Calculated properties

When tetragonal DyCuAs2 in P4/nmm is calculated with DFT-PBEsol, the volume is 18.1 Å³ per atom. In the lab, DyCuAs2 (P4/nmm) shows a volume of 18.57 Å³/atom (295 K, diffraction).